r2SCAN meta-GGA predicts that AlB2-type TiB2 in P6/mmm has a resistivity from phonons at 300 K (in the basal plane) of 6.396 μΩ cm, a resistivity from phonons at 300 K (along c) of 8.081 μΩ cm, an electron-phonon coupling constant λ of 0.126 and an electrons' mean free path at 300 K of 37.45 nm. In experiments on it, the resistivity is 7.4 μΩ cm (polycrystal, 99% dense, 298 K, four-point ac impedance) and the resistivity is 6.5 μΩ cm (single crystal, along c, 293 K). DFT (PBEsol) gives tetragonal Ag₂CoTi in P4mm, tetragonal (at the lattice parameters of TiCoCu₂) a resistivity times mean free path, ρλ (in the basal plane) of 10.68 10⁻¹⁶ Ω m² and a resistivity times mean free path, ρλ (along c) of 38.13 10⁻¹⁶ Ω m². DFT (PBEsol) predicts that CsAu in Pm-3m (-2.4% biaxial strain in the (110) plane) has a hole mass (harmonic mean over directions) of 0.120 m_e, a shear modulus (Hill average) of 8.78 GPa, a Young's modulus (Hill average) of 22.67 GPa, an energy relative to the unstrained cell of 4.765 meV/atom and a mean in-plane stress, positive in tension of -0.916 GPa. DFT (PBEsol) predicts that CdTe (-1% [111] uniaxial strain) (remark: without LO-TO splitting) has a highest zone-center phonon frequency of 143 cm-1. Measurements on unstrained CdTe (F-43m) find a highest zone-centre phonon of 141 cm⁻¹ (Raman scattering). DFT (PBE) predicts that cubic SnAgNi₂ in Fm3̄m, cubic has a density of states within about 0.2 eV of the Fermi level of 0.549 states/eV per atom and a mean Fermi velocity of 6.310 10⁵ m/s. DFT-LDA predicts that monoclinic Mg₄Te₃Se in Cm, monoclinic has a volume of 30 Å³/atom. DFT (PBEsol) gives tetragonal AlScN₂ in P4̄m2, tetragonal (remark: without LO-TO splitting) a highest zone-center phonon frequency of 653 cm-1. MACE-MPA-0 (machine-learned potential) predicts that rhombohedral TiAlCN in R3m, rhombohedral has a formation energy of -0.8 eV/atom. DFT (PBEsol) predicts that bcc Li has a density of states within about 0.2 eV of the Fermi level of 0.480 states/eV per atom, a mean Fermi velocity of 8.381 10⁵ m/s, a Drude plasma energy (mean over directions) of 6.719 eV and a resistivity times mean free path, ρλ (mean over directions) of 9.412 10⁻¹⁶ Ω m². Experimentally, Li (Im-3m) has a plasma energy of 6.4 eV (by fitting optical data). GW (G₀W₀@LDA) gives antifluorite K₂S (+3% [111] uniaxial strain, lateral dimensions fixed) a calculated smallest direct gap of 4.184 eV. HSE06 hybrid DFT predicts that LiZnPS4 in I-4 (at 4.5 GPa) has a calculated band gap of 3.6 eV. Measurements on LiZnPS4 (I-4) at ambient pressure find a band gap of 3.38 eV (powder, optical gap). DFT (PBEsol) gives hexagonal CoAs in P6₃/mmc, hexagonal a lowest optical phonon at the zone centre (negative if imaginary) of 137.8 cm⁻¹. DFT (PBEsol) predicts that hexagonal W₂GeSi in P6̄m2, hexagonal has a formation energy of 0.0 eV/atom. DFT-LDA gives A15 V3Pt in Pm-3n a volume of 13 Å³/atom. As measured, it has a volume of 13.89 Å³/atom (diffraction). PET-OMAD-S (machine-learned potential) predicts that rutile SnO₂ in P4₂/mnm, tetragonal (input structure in space group 58, Pnnm) has a mean lattice thermal conductivity at 300 K of 36.90 W/(m K), a lattice thermal conductivity across the c axis at 300 K of 31.17 W/(m K), a lattice thermal conductivity along the c axis at 300 K of 48.36 W/(m K) and a mean lattice thermal conductivity at 300 K with a single isotope of each element of 38.91 W/(m K). Measurements on it find a thermal conductivity of 0.302 W/(cm K) (ceramic, 310.5 K, 98 wt% SnO2, bulk density 6.56 g/cm3), a thermal conductivity of 55 W/(m K) (rutile, in the basal plane) and a thermal conductivity of 98 W/(m K) (along c, 300 K). GLLB-SC gives NaCl-type CaSe (+1.5% [001] uniaxial strain) (remark: doubtful) a mean electron effective mass of 0.40 m_e. DFT (PBE) predicts that CsCl-type AlIr (external pressure of 10 GPa) has a mean Fermi velocity of 4.722 10⁵ m/s, a shear modulus (Hill average) of 107.2 GPa, a Young's modulus (Hill average) of 284.7 GPa, an elastic constant C11 of 363.7 GPa, an elastic constant C12 of 230.0 GPa and an elastic constant C44 of 147.2 GPa. DFT (PBEsol) gives AgInTe2 in I-42d a bulk modulus of 44 GPa. In experiments on it, the bulk modulus is 29.6 GPa (chalcopyrite). vdW-DF-cx gives InP ((110) plane strained biaxially by +1%) a volume of 26 Å³/atom. When unstrained InP (F-43m) is measured, the volume is 25.41 Å³/atom (diffraction). DFT (PBEsol) predicts that hexagonal MgB₂ has a density of states within about 0.2 eV of the Fermi level of 0.233 states/eV per atom, a mean Fermi velocity of 8.447 10⁵ m/s, a Drude plasma energy (mean over directions) of 7.127 eV, a Drude plasma energy (in the basal plane) of 7.233 eV, a Drude plasma energy (along c) of 6.910 eV and a resistivity times mean free path, ρλ (mean over directions) of 8.957 10⁻¹⁶ Ω m². Measurements on it find a plasma energy of 6.3 eV (in the basal plane, 295 K, ellipsometry and reflectivity) and a plasma energy of 6.3 eV (roughly, along c, from the spectral weight below 1.7 eV, at room temperature, by ellipsometry and reflectivity, on a single crystal). r2SCAN meta-GGA predicts that cubic ZrC (external pressure of 6 GPa) has a phonon-limited resistivity at 300 K of 16 μΩ cm. In the lab, ZrC (Fm-3m) at ambient pressure shows a resistivity of 70 μΩ cm (298 K). DFT (PBEsol) predicts that rock-salt KCl in Fm-3m has a lattice constant a of 6.224 Å, a density of 2.054 g/cm³ and a mean distance to the nearest neighbour of 3.112 Å. When it is measured, a = 6.293 Å (cubic) and the density is 1.988 g/cm³ (directly measured bulk density). DFT (PBEsol) predicts that GaP ((111) plane strained biaxially by -3%) has a lowest optical phonon at the zone centre (negative if imaginary) of 370.8 cm⁻¹, a mean electronic relative permittivity of 10.43 and a long-wavelength refractive index (mean over directions) of 3.229. In experiments on unstrained GaP (F-43m), the electronic permittivity is 9.1 (300 K) and the refractive index is 3.45 (at 560 nm). DFT-LDA predicts that tetragonal GaLiSe₂ in I4̄2d, tetragonal has an elastic Debye temperature of 238.3 K. HSE06@PBE gives alpha-quartz SiO₂ a calculated band gap of 7.7 eV. In experiments on it, the band gap is 9.0 eV (quartz, approximate). DFT (PBEsol) gives Ta2RuPt in I4/mmm (remark: without LO-TO splitting) a highest zone-center phonon frequency of 208 cm-1. DFT (PBEsol) predicts that tetragonal AlGaP₂ in P4̄m2, tetragonal ((001) plane strained biaxially by -1%) (remark: doubtful) has a strain normal to the (001) plane of 0.962 %. r2SCAN meta-GGA predicts that Lu in P63/mmc has a volume of 29 Å³/atom. Experimentally, it has a volume of 29.50 Å³/atom (diffraction). r2SCAN meta-GGA predicts that trigonal TiSiC₂ in P3m1, trigonal has a lattice constant a of 3.237 Å, a lattice constant c of 5.143 Å, a density of 3.558 g/cm³ and a mean distance to the nearest neighbour of 1.916 Å. DFT (PBEsol) predicts that trigonal CuAgIrRu in P3m1, trigonal has an elastic constant C13 of 124.1 GPa, an elastic constant C33 of 333.4 GPa, an elastic constant C44 of 52.31 GPa, a Drude plasma energy (mean over directions) of 6.186 eV, a Drude plasma energy (in the basal plane) of 6.707 eV and a Drude plasma energy (along c) of 4.984 eV. PET-OMAD-S (machine-learned potential) gives cubic CoBe₅ in F4̄3m, cubic a bulk modulus of 145 GPa. DFT-LDA predicts that hexagonal VWC₂ in P6̄m2, hexagonal has a density of states within about 0.2 eV of the Fermi level of 0.509 states/eV per atom and a mean Fermi velocity of 4.714 10⁵ m/s.